PdAsS [P213] / r2SCAN / V/N 17.9 Å³ per atom; vs measured: volume 17.56 Å³/atom (diffraction)
tetragonal Pd2Zr [I4/mmm, No. 139], interstitial H atom / r2SCAN / Eb of one added H atom 0.07 eV / relaxation volume Ω_rel of an interstitial hydrogen atom 2.4 Å³ / Δμ_tot of the cell upon incorporation of a single H atom 0.00 μB
monoclinic neptunium(VI) oxide [C2/c, No. 15] / r2SCAN / calculated energy gap 1.51 eV
orthorhombic trinickel boride [Pnma, No. 62], (101) slab / RPBE / energy of carbon adsorption with the revised Perdew–Burke–Ernzerhof (RPBE) functional 2.20 eV / energy of oxygen adsorption with the revised Perdew–Burke–Ernzerhof (RPBE) functional -0.43 eV / difference in energy of adsorption (C minus O) at the GGA-RPBE level 2.62 eV
trigonal Sc2O2Se [P-3m1, No. 164] / HSE06 / calculated Eg^dir 2.92 eV
InAlS2 [P21/c] / r2SCAN+rVV10 / V/N 25.3 Å³ per atom
tetragonal ScCuTe2 [I-42d, No. 122] / HSE06 / calculated Eg^dir 1.98 eV
GdCoGa5 [P4/mmm], interstitial H / r2SCAN / Eb of one added H atom -0.56 eV / relaxation volume Ω_rel of an interstitial hydrogen atom 3.4 Å³ / Δμ_tot of the cell upon incorporation of a single H atom 0.04 μB
Cs5Mo4O13(OH)3 [P1] / r2SCAN / magnetic moment per atom 0.00 Bohr magnetons per atom
K2InO [P-3m1] / optB86b-vdW / V/N 22.8 Å³ per atom
hexagonal Ir3PaB2 [P6/mmm, No. 191] / r2SCAN / formation enthalpy -0.18 eV per atom
rhombohedral Lu2CBr2 [R-3m, No. 166] / r2SCAN+rVV10 / formation enthalpy -1.55 eV per atom